First-principles data

Crystal; Symmetry; Case; Functional; Remark; Result; experiment
LiAcSbH; P3m1; neutral Li interstitial, 32-atom cell; r2SCAN+D4; -; "calculated widest band gap in the vicinity of the Fermi level 1.583 eV; calculated energy separation between the highest filled and lowest empty states 0.000 eV"; -
ordered InTe0.5Se0.5; P3m1; -; r2SCAN+D3(BJ); -; "calculated widest band gap in the vicinity of the Fermi level 0.571 eV; calculated energy separation between the highest filled and lowest empty states 0.571 eV"; -
Pt2SSe2Te; P2_1; P at the Se position (P(Se)) (next to 2 Pt and 1 Te), x_P = 6.25%; revPBE0; doubtful; calculated widest band gap in the vicinity of the Fermi level 1.163 eV; -
Y2CoNiO6; R-3; Zn at the Ni position (Zn(Ni)), 1-in-4 replacement; HSE06 hybrid DFT; -; "calculated widest band gap in the vicinity of the Fermi level 2.183 eV; calculated energy separation between the highest filled and lowest empty states 2.183 eV; cell spin magnetic moment 10 μ_B; maximum spin magnetic moment on a single atom 1.665 μ_B"; -
In4Ga4As3Sb5; Pmm2; -; HSE06 hybrid DFT; -; "calculated widest band gap in the vicinity of the Fermi level 0.227 eV; calculated energy separation between the highest filled and lowest empty states 0.227 eV"; -
sulfur trioxide; P2_1/c; B at the S position (B(S)), 1-in-8 replacement; r2SCAN+rVV10; -; "calculated widest band gap in the vicinity of the Fermi level 4.175 eV; calculated energy separation between the highest filled and lowest empty states 0.982 eV"; -
Ba3PAs; Cmmm; Se substituting for As (4-fold site), 1 in 6; HSE06 hybrid DFT; -; "calculated widest band gap in the vicinity of the Fermi level 0.215 eV; calculated energy separation between the highest filled and lowest empty states 0.000 eV"; -
B1 lead telluride; -; Sc at the Pb position (Sc(Pb)), 1-in-16 replacement; r2SCAN meta-GGA; -; "calculated widest band gap in the vicinity of the Fermi level 1.227 eV; calculated energy separation between the highest filled and lowest empty states 0.000 eV"; undoped PbTe (Fm-3m): band gap = 0.3 eV (approximate)
layered perovskite strontium orthotitanate; -; -; DFT-LDA; -; "calculated widest band gap in the vicinity of the Fermi level 2.015 eV; calculated energy separation between the highest filled and lowest empty states 2.015 eV"; band gap = 3.33 eV (Ruddlesden-Popper n=1 layered perovskite, tetragonal, powder, UV-Vis diffuse reflectance)
MgCd2ZnO4; Cm; Al at the Mg position (Al(Mg)) (site 1 of 2), 1-in-4 replacement; rMS-RPBEl; -; "calculated widest band gap in the vicinity of the Fermi level 0.547 eV; calculated energy separation between the highest filled and lowest empty states 0.000 eV"; -
high-pressure clinoenstatite (magnesium metasilicate); -; Sb at the Si position (Sb(Si)), x_Sb = 12.5%; TASK; -; "calculated widest band gap in the vicinity of the Fermi level 3.169 eV; calculated energy separation between the highest filled and lowest empty states 1.244 eV"; undoped MgSiO3 (enstatite, Pbca): band gap = 8.8 eV (300 K, normal-incidence specular reflectance)
Mg2SeTe; R3m; -; HSE06 hybrid DFT; -; "calculated widest band gap in the vicinity of the Fermi level 2.605 eV; calculated energy separation between the highest filled and lowest empty states 2.605 eV"; -
Ge6S3Se2Te; Cm; Al at the Ge position (Al(Ge)) (next to 4 S, 1 Se and 1 Te), x_Al = 8.33%; r2SCAN meta-GGA; -; "calculated widest band gap in the vicinity of the Fermi level 0.507 eV; calculated energy separation between the highest filled and lowest empty states 0.000 eV"; -
Sn2ZnO3; Pmn2_1; neutral vacancy on the Zn sublattice (V(Zn)), 24 atoms per supercell; TASK; -; "calculated widest band gap in the vicinity of the Fermi level 0.840 eV; calculated energy separation between the highest filled and lowest empty states 0.000 eV"; -
InGa4AlSb6; P2; -; TM; -; "calculated widest band gap in the vicinity of the Fermi level 0.363 eV; calculated energy separation between the highest filled and lowest empty states 0.363 eV"; -
Sc2C3N6; C2/m; neutral interstitial O atom (O(i)), 33 atoms per supercell; HSE06 hybrid DFT; -; "calculated widest band gap in the vicinity of the Fermi level 3.195 eV; calculated energy separation between the highest filled and lowest empty states 3.195 eV"; -
ordered Cs0.2Rb0.8Br; Immm; Sr at the Rb position (Sr(Rb)) (site 2 of 2), 1-in-12 replacement; DFT (PBEsol); -; "calculated widest band gap in the vicinity of the Fermi level 4.049 eV; calculated energy separation between the highest filled and lowest empty states 0.000 eV"; -
SnBiSbTe4; -; Pb at the Bi position (Pb(Bi)) in a sheet, 1-in-4 replacement; SG4; -; "calculated widest band gap in the vicinity of the Fermi level 0.567 eV; calculated energy separation between the highest filled and lowest empty states 0.000 eV"; -
K2HTiF7; P2_1/m; Cl at the F position (Cl(F)) (site 2 of 5), 1-in-28 replacement; DD-r2SCANH; -; "calculated widest band gap in the vicinity of the Fermi level 8.812 eV; calculated energy separation between the highest filled and lowest empty states 8.812 eV"; -
InGaSSe; P2/m; Pb at the In position (Pb(In)), 1-in-8 replacement; HSE06 hybrid DFT; -; "calculated widest band gap in the vicinity of the Fermi level 0.601 eV; calculated energy separation between the highest filled and lowest empty states 0.000 eV"; -
Cd2GeSe4; I-4; P at the Se position (P(Se)), 1-in-20 replacement; HSE06 hybrid DFT; -; "calculated widest band gap in the vicinity of the Fermi level 1.457 eV; calculated energy separation between the highest filled and lowest empty states 1.457 eV; cell spin magnetic moment 1 μ_B; maximum spin magnetic moment on a single atom 0.458 μ_B"; -
CuHgF5; P-1; In at the Hg position (In(Hg)), 1-in-4 replacement; DFT (PBEsol); -; "calculated widest band gap in the vicinity of the Fermi level 1.254 eV; calculated energy separation between the highest filled and lowest empty states 0.000 eV"; -
Cs3Y3Zn3BiSe8; P1; close pair; SOGGA; -; "calculated widest band gap in the vicinity of the Fermi level 0.701 eV; calculated energy separation between the highest filled and lowest empty states 0.701 eV"; -
Ga4Al2N5P; R3; neutral P antisite on the Al site (P(Al)) (site 2 of 2), 24 atoms per supercell; vdW-DF2; -; "calculated widest band gap in the vicinity of the Fermi level 0.764 eV; calculated energy separation between the highest filled and lowest empty states 0.764 eV"; -
Cs2ZrO3; Cmcm; neutral O interstitial, 36-atom cell; revPBE0; -; "calculated widest band gap in the vicinity of the Fermi level 6.214 eV; calculated energy separation between the highest filled and lowest empty states 6.214 eV"; -
RaB2PbO6; R-3; -; r2SCAN meta-GGA; -; "calculated widest band gap in the vicinity of the Fermi level 2.414 eV; calculated energy separation between the highest filled and lowest empty states 2.414 eV"; -
Ga2Al5N7; Imm2; C at the N position (C(N)) (site 2 of 4), x_C = 7.14%; DFT (PBEsol); doubtful: the cell isn't fully relaxed; "calculated widest band gap in the vicinity of the Fermi level 2.286 eV; calculated energy separation between the highest filled and lowest empty states 0.000 eV"; -
IGZO; R3m; Fe at the Ga position (Fe(Ga)), 1-in-7 replacement; DFT (PBEsol); doubtful; calculated widest band gap in the vicinity of the Fermi level 0.767 eV; undoped InGaZnO4 (R-3m): band gap = 3.5 eV (single crystal)
YCd2SbO6; R3; P at the Sb position (P(Sb)), 1-in-4 replacement; r2SCAN+D3(BJ)-ATM; -; "calculated widest band gap in the vicinity of the Fermi level 2.367 eV; calculated energy separation between the highest filled and lowest empty states 2.367 eV"; -
Mg2Pb5S7; C2/m; neutral S self-interstitial (S(i)), 42 atoms per supercell; GW (G0W0 from r2SCAN); -; "calculated widest band gap in the vicinity of the Fermi level 0.673 eV; calculated energy separation between the highest filled and lowest empty states 0.673 eV"; -
MgKRbH₄; I4mm; neutral antisite potassium on the rubidium sublattice, 63-atom supercell; HSE06 hybrid DFT; -; "calculated widest band gap in the vicinity of the Fermi level 4.434 eV; calculated energy separation between the highest filled and lowest empty states 4.434 eV"; -
Pb2CdS3; Immm; neutral Pb vacancy, 30-atom cell; r2SCAN50; -; "calculated widest band gap in the vicinity of the Fermi level 2.135 eV; calculated energy separation between the highest filled and lowest empty states 0.000 eV"; -